Simulation summary

B5BaKO9 [P21/c] by BEEF-vdW => enthalpy of formation -2.56 eV per atom
rhombohedral B4C by LDA => enthalpy of formation -0.03 eV per atom [observed: formation enthalpy = -17.1 kcal/mol (298 K)]
A15 Cr3Ga [Pm-3n] by r2SCAN => enthalpy of formation -0.01 eV per atom [observed: formation enthalpy = -47.2 kJ/mol (powder, 298 K, direct synthesis calorimetry)]
euclase (AlBeHO5Si) by rVV10 => enthalpy of formation -2.70 eV per atom [observed: formation enthalpy = -2533 kJ/mol (euclase, 298 K)]
BiTaO4 [Pnna] by PBE0 => enthalpy of formation -2.28 eV per atom
L21 Cu2NiSn by PET-OMat (a learned potential that was trained on PBE), at its own relaxed structure and not DFT's => enthalpy of formation 0.03 eV per atom [observed: Cu2NiSn (alloy, Fm-3m): formation enthalpy = -56.39 kJ/mol, or -0.1461 eV/atom (298 K, tin solution drop calorimetry)]
Heusler MnRu2Si by PBE0 => enthalpy of formation -0.65 eV per atom
CsCl-type AlNi by LAK => enthalpy of formation -0.60 eV per atom [observed: formation enthalpy = -117.6 kJ/mol (298 K)]